DFT results

Q: What does optB88-vdW give for rhombohedral graphite (C) (space group R-3m) (+2.25% shear strain between [1-100] and [11-20]) (remark: without LO-TO splitting)?
A: The highest zone-center phonon frequency is 1567 cm⁻¹.
In the lab, unstrained C (diamond, Fd-3m) shows a highest zone-centre phonon of 1332.3 cm⁻¹ (Raman).

Task: estimate the BEEF-vdW result for silver zinc tin sulfide (space group I-42m, No. 121) (remark: without LO-TO splitting).
Answer: highest zone-center phonon frequency 314 cm⁻¹

Task: estimate the r²SCAN+D3(BJ) result for β-gallium(II) sulfide (remark: without LO-TO splitting).
Answer: highest zone-center phonon frequency 370 cm⁻¹
Experiment gives GaS (P63/mmc) a highest zone-centre phonon of 357.6 cm⁻¹ (β, 298 K, A1g mode, Raman).

Q: What does LDA give for alpha-carbon monoxide (under 1.5 GPa pressure) (remark: without LO-TO splitting)?
A: The highest zone-center phonon frequency is 2212 cm⁻¹.
As measured, CO (P213) at ambient pressure has a highest zone-centre phonon of 2139 cm⁻¹ (Raman scattering).

Task: estimate the HISS result for VAg (space group P4/nmm, No. 129) (remark: without LO-TO splitting).
Answer: highest zone-center phonon frequency 334 cm⁻¹

Task: estimate the PET-OMat-S (machine-learned potential) result for IrSiGe (space group Pmn2_1, No. 31) (remark: without LO-TO splitting).
Answer: highest zone-center phonon frequency 425 cm⁻¹

Q: What does PET-OMat-S (machine-learned potential) give for Fe2As2O7 (space group C2/m, No. 12) (remark: doubtful: it relaxed to a cell whose proportions differ from the given one's by over 8%; without LO-TO splitting)?
A: The highest zone-center phonon frequency is 932 cm⁻¹.

Task: estimate the PBEsol result for SrAuCuGe2 (space group I-4m2, No. 119) ((001) plane strained biaxially by +2.25%) (remark: without LO-TO splitting).
Answer: highest zone-center phonon frequency 213 cm⁻¹

Q: What does PET-MAD-S 1.6 (machine-learned potential) give for Cs4InF5 (space group I4, No. 79) (remark: without LO-TO splitting)?
A: The highest zone-center phonon frequency is 338 cm⁻¹.

Task: estimate the r2SCAN result for pyroxene-type BiGaO3 ((010) plane strained biaxially by -0.75%) (remark: without LO-TO splitting).
Answer: highest zone-center phonon frequency 742 cm⁻¹

Q: What does PET-OMAD-S (machine-learned potential) give for Ga3PAsBi (space group Imm2, No. 44) (remark: without LO-TO splitting)?
A: The highest zone-center phonon frequency is 317 cm⁻¹.

Task: estimate the r2SCAN result for InAl5Sb6 (space group P3m1) (remark: without LO-TO splitting).
Answer: highest zone-center phonon frequency 329 cm⁻¹

Q: What does HSE06 give for GaAl3BAs5 (space group R3m, No. 160) ((0001) plane strained biaxially by +0.75%) (remark: without LO-TO splitting)?
A: The highest zone-center phonon frequency is 647 cm⁻¹.

Q: What does PBEsol give for KNaLi2Se2 (space group P4mm, No. 99) (remark: without LO-TO splitting)?
A: The highest zone-center phonon frequency is 388 cm⁻¹.

Task: estimate the PET-OMat-S (machine-learned potential) result for Cd2Hg3S3Se2 (space group Imm2, No. 44) ((001) plane strained biaxially by +1.2%) (remark: without LO-TO splitting).
Answer: highest zone-center phonon frequency 241 cm⁻¹

Task: estimate the PBEsol result for Ti2Ni2Cu2InAl (space group P-4m2, No. 115) (remark: without LO-TO splitting).
Answer: highest zone-center phonon frequency 326 cm⁻¹

Q: What does PBEsol give for ZnCrF6 (space group R-3, No. 148) (uniaxial [0001] strain of +2.4%, laterally clamped) (remark: without LO-TO splitting)?
A: The highest zone-center phonon frequency is 622 cm⁻¹.

Q: What does r²SCAN+D3(BJ) give for Sr2CdS3 (space group Immm, No. 71) (remark: without LO-TO splitting)?
A: The highest zone-center phonon frequency is 265 cm⁻¹.

Q: What does PBEsol give for hafnium disilicide (space group Cmcm, No. 63) (at the lattice parameters of NbSi2) (remark: without LO-TO splitting)?
A: The highest zone-center phonon frequency is 494 cm⁻¹.

Task: estimate the PET-OMat-S+D3(BJ) (machine-learned potential) result for TiNiGe (space group Pnma) (+1.5% biaxial strain in the (001) plane, other dimensions held) (remark: without LO-TO splitting).
Answer: highest zone-center phonon frequency 307 cm⁻¹

Q: What does r2SCAN give for Hf2MoPt (space group Fm-3m, No. 225) (remark: without LO-TO splitting)?
A: The highest zone-center phonon frequency is 198 cm⁻¹.

Q: What does PBEsol give for ScAl2N3 (space group Imm2, No. 44) (remark: without LO-TO splitting)?
A: The highest zone-center phonon frequency is 674 cm⁻¹.

Q: What does r2SCAN give for Mg2Cd3S5 (space group Imm2, No. 44) (remark: without LO-TO splitting)?
A: The highest zone-center phonon frequency is 355 cm⁻¹.

Task: estimate the SevenNet-0 (machine-learned potential) result for KLiTe (space group P-6m2) (remark: without LO-TO splitting).
Answer: highest zone-center phonon frequency 304 cm⁻¹